{"compound": "PbBrCl", "system": "2D sheet", "method": "PBE", "CBM depth below vacuum [eV]": 4.26}
{"compound": "Hg3Zn2SeTe4(11-20) surface", "space_group": "R3m", "system": "4.4 Å thick film", "method": "r²SCAN+D4", "CBM depth below vacuum [eV]": 3.44}
{"compound": "α-HGaO2(010) surface", "space_group": "Pnma", "system": "4.5 Å thick film", "method": "PBEsol", "CBM depth below vacuum [eV]": 5.66}
{"compound": "K4ZnAs2(11-20) surface", "space_group": "R-3m", "system": "8.5 Å thick film", "method": "PBEsol+D3(BJ)", "CBM depth below vacuum [eV]": 2.02}
{"compound": "cubic InN(110) surface", "system": "7.1 Å thick film", "method": "revTPSS", "CBM depth below vacuum [eV]": 4.58, "experiment": "InN (P63mc): electron affinity = 5.7 eV"}
{"compound": "SrBiS2F", "space_group": "P4/nmm", "system": "sheet, 2 layers", "method": "rev-vdW-DF2", "remark": "doubtful: the k-points may have missed a band edge, or a crossing of bands", "CBM depth below vacuum [eV]": 4.74}
{"compound": "Zn2SSe(11-20) surface", "space_group": "R3m", "system": "4.0 Å thick film", "method": "HSE06@PBE", "CBM depth below vacuum [eV]": 3.11}
{"compound": "Al4PAs2Sb(11-20) surface", "space_group": "R3m", "system": "4.1 Å thick film", "method": "PBEsol", "CBM depth below vacuum [eV]": 3.80}
{"compound": "Cd2ZnSeTe2(010) surface", "space_group": "Imm2", "system": "6.6 Å thick film", "method": "PBE0@PBE", "CBM depth below vacuum [eV]": 3.46}
{"compound": "hexagonal diamond Si", "space_group": "P63/mmc", "system": "(11-20) surface, 7.7 Å film, hydrogen-capped", "method": "PBE", "CBM depth below vacuum [eV]": 3.23}
{"compound": "wurtzite SiGe(10-10) surface", "system": "H-capped slab of thickness 6.8 Å", "method": "AM05", "CBM depth below vacuum [eV]": 3.29}
{"compound": "ZrSe2", "system": "2D sheet", "method": "PBE", "CBM depth below vacuum [eV]": 5.12}
{"compound": "GaP", "system": "(110) film, about 10 Å thick, with As for the outermost P", "method": "PBEsol", "CBM depth below vacuum [eV]": 4.29}
{"compound": "MgSiO3(001) surface", "space_group": "C2/m", "system": "5.6 Å thick film", "method": "PBE", "CBM depth below vacuum [eV]": 3.61}
{"compound": "Cs2GeCl6(111) surface", "space_group": "Fm-3m", "system": "17.7 Å thick film", "method": "PBEsol", "CBM depth below vacuum [eV]": 4.31}
{"compound": "Cd5Se4Te(100) surface", "space_group": "I-4m2", "system": "8.9 Å thick film", "method": "revPBE", "CBM depth below vacuum [eV]": 4.07}
{"compound": "InAlSbBi(11-20) surface", "space_group": "R3m", "system": "4.6 Å thick film", "method": "PBE", "CBM depth below vacuum [eV]": 3.72}
{"compound": "InAlO3(100) surface", "space_group": "C2/m", "system": "18.9 Å thick film", "method": "PBE+D3(BJ)", "CBM depth below vacuum [eV]": 4.16}
{"compound": "cubic diamond (C)", "system": "(110) surface, H-capped slab of thickness 16.4 Å", "method": "rSCAN", "CBM depth below vacuum [eV]": 0.70}
{"compound": "BiSbSeTe2", "space_group": "Pm", "system": "2D sheet, layer number N = 1", "method": "LDA", "remark": "doubtful", "CBM depth below vacuum [eV]": 4.66}
{"compound": "Sc4InN5(100) surface", "space_group": "I4/m", "system": "7.2 Å thick film", "method": "PBE", "CBM depth below vacuum [eV]": 2.27}
{"compound": "beta-Ge3N4(0001) surface", "system": "6.2 Å thick film", "method": "PBE", "CBM depth below vacuum [eV]": 5.12}
{"compound": "GaAlN2(11-20) surface", "space_group": "P3m1", "system": "9.4 Å thick film", "method": "PBE", "remark": "doubtful: the cell isn't fully relaxed", "CBM depth below vacuum [eV]": 3.61}
{"compound": "ilmenite-type LiTaO3(0001) surface", "system": "19.3 Å thick film", "method": "PBE", "CBM depth below vacuum [eV]": 2.21}
{"compound": "NaCl-type CsF(110) surface", "system": "8.4 Å thick film", "method": "PBEsol", "CBM depth below vacuum [eV]": 0.74}
{"compound": "AlBN2(11-20) surface", "space_group": "P3m1", "system": "8.6 Å thick film", "method": "PBE", "CBM depth below vacuum [eV]": 2.44}
{"compound": "Li2ClBr(110) surface", "space_group": "P4/mmm", "system": "21.4 Å thick film", "method": "TPSS", "CBM depth below vacuum [eV]": 1.31}
{"compound": "zincblende BSb(110) surface", "system": "9.2 Å thick film", "method": "PBEsol", "CBM depth below vacuum [eV]": 4.66}
{"compound": "Pt4SeS7", "space_group": "P3m1", "system": "sheet, 1 layer", "method": "LDA", "remark": "doubtful", "CBM depth below vacuum [eV]": 4.93}
{"compound": "orthorhombic GeS", "space_group": "Pnma", "system": "2D sheet, 4-layer", "method": "LDA", "CBM depth below vacuum [eV]": 3.96, "experiment": "GeS (Pnma): electron affinity = 4.11 eV (photoemission ionisation energy minus band gap)"}
{"compound": "alpha-Ga2O3", "space_group": "R-3c", "system": "(0001) surface, 13.5 Å film", "method": "PBEsol", "CBM depth below vacuum [eV]": 4.12, "experiment": "Ga2O3 (C2/m): electron affinity = 4 eV (approximate)"}
{"compound": "AlN", "system": "film with its surfaces parallel to the (001) planes, ~8 Å thick, outermost Al replaced by In", "method": "revPBE", "CBM depth below vacuum [eV]": 1.34}